First-principles data

compound  space group  system  experiment  method  remark  result
alpha-GeTe  R3m  (11-20) surface, 6.2 Å film  GeTe (R3m): electron affinity 4.2 eV (2e+20 carriers per cm³, from Al-Al2O3-GeTe junction, tunnelling)  PBEsol  -  electron affinity 4.4 eV
Ta3CN2  R32, no. 155  neutral V_C, 24-atom cell  -  r2SCAN  -  density of states within about 0.4 eV of the Fermi level 0.343 states/eV per atom
Zr4CN3  Pmmm, no. 47  neutral N_i, 32-atom cell, from the pure elements  -  LDA  doubtful: it includes the strain energy of another functional's geometry  formation energy 1.3 eV
monoclinic InSe  -  atomically thin sheet, 3 layers  InSe (gamma, layered, R3m): optical gap 1.9 eV (few layers, 2 layers, photoluminescence)  LDA  -  calculated band gap 1.3 eV